Calculated properties

crystal & space group & case & functional & calculated direct band gap [eV] & experiment \\
\hline
beta-beryllium oxide & - & under biaxial strain of -2% in the (110) plane & LDA & 7.381 & unstrained BeO (wurtzite, P63mc): band gap 10.6 eV \\
ZnSiN2 & R3m & -0.5% biaxial strain in the (10-10) plane & HSE06+D3(BJ) & 2.100 & - \\